{"compound": "Sr4ZnS5", "space_group": "I4/mmm", "method": "DFT-PBEsol", "remark": "without LO-TO splitting", "highest-frequency Γ mode without LO–TO splitting [cm^-1]": 370}
{"compound": "tetragonal Mg₂SeTe", "space_group": "No. 122", "method": "PET-OMAD-S (machine-learned potential)", "bulk modulus B [GPa]": 38}
{"compound": "tetragonal Cs₂TiBr₄Cl₂", "space_group": "No. 139", "method": "DFT-PBEsol", "one-third of the trace of the high-frequency dielectric tensor": 3.833, "zero-frequency electronic refractive index (directional average)": 1.958}
{"compound": "Cu2Al2SeS3", "space_group": "C2", "method": "hybrid DFT (HSE06)", "ρ [g/cm^3]": 3.804, "mean nearest-neighbor separation [Å]": 2.296, "lattice parameter a [Å]": 11.88, "unit cell dimension b [Å]": 5.406, "unit-cell edge length c [Å]": 5.421, "interaxial angle β in the conventional cell [deg]": 116.7}
{"compound": "monoclinic Si₄Ge₃Sn", "space_group": "No. 6", "method": "DFT (LDA)", "volume per atom [A^3/atom]": 22.4}
{"compound": "rhombohedral Nb₂AlN", "space_group": "No. 166", "method": "DFT-PBEsol", "remark": "without LO-TO splitting", "highest-frequency Γ mode without LO–TO splitting [cm^-1]": 598}
{"compound": "antiperovskite Sr₃NSb", "method": "hybrid DFT (HSE06)", "calculated energy band gap [eV]": 0.97, "experiment": "band gap = 1.15 eV (powder, diffuse reflectance)"}
{"compound": "L10 CoPt", "space_group": "P4/mmm", "system": "+1% uniaxial strain along [001]", "method": "DFT (r2SCAN)", "volume per atom [A^3/atom]": 13.4, "experiment": "unstrained CoPt (P4/mmm): volume = 13.34 Å³/atom (diffraction)"}